Simulation summary

CoAlSi [Pnma] | r2SCAN meta-GGA | net moment 0.00 μB/atom
SiCCl4F4 [P-43m] | r2SCAN+rVV10 | net moment 0.00 μB/atom
CaMg$_{2}$InN$_{3}$ [P3m1] | r2SCAN meta-GGA | net moment 0.00 μB/atom
LiFePO4 [Cmcm] | r2SCAN+U+rVV10 | net moment 0.00 μB/atom; vs lab value: LiFePO4 (orthorhombic olivine, Pnma): saturation moment per atom 0.6286 μB (single crystal, in a saturating field, 5 K, pulsed-field magnetization)